First-principles data

Calculations on Mg2Cd3AgCu2 in C222 with SevenNet-l3i5 (machine-learned potential) yield an average volume per atom of 18 Å3/atom.
With HSE06, we obtain for Cu1 Li5 O4 in P$\bar{1}$ an average volume per atom of 9 Å3/atom.
With HISS+SOC, we obtain for ordered Sc$_3$Te$_{0.5}$Se$_{0.5}$ in Amm2 an average volume per atom of 23 Å3/atom.
Calculations on H1 Ni2 in P$\bar{3}$m1 with PET-OMat-S (machine-learned potential) yield an average volume per atom of 8 Å3/atom.
With BEEF-vdW, we obtain for orthorhombic cobalt diselenide in Pnnm an average volume per atom of 18 Å3/atom. When CoSe2 (Pa-3) is measured, the volume is 16.76 Å³/atom (diffraction).
Calculations on lead(II) selenide in Cmcm with PET-OMAD-S (machine-learned potential) yield an average volume per atom of 29 Å3/atom. When PbSe (Fm-3m) is measured, the volume is 28.71 Å³/atom (diffraction).
Calculations on Sc1 Se1 Zr1 in P4/nmm with GGA-PBEsol yield an average volume per atom of 21 Å3/atom.
Calculations on Br2 I2 K2 Te1 in Fmmm with PBEsol+D3 yield an average volume per atom of 37 Å3/atom.
With HSE06, we obtain for Ta2 W5 in C2/m an average volume per atom of 16 Å3/atom.
With revTPSS, we obtain for copper(I) tetracyanoborate in P$\bar{4}$3m an average volume per atom of 16 Å3/atom.
With SevenNet-0 (machine-learned potential), we obtain for Co2 Mo3 Ru10 Ta1 in I4/mmm an average volume per atom of 14 Å3/atom.
With HSE06, we obtain for As1 Ca1 Mg2 P1 in P3m1 an average volume per atom of 22 Å3/atom.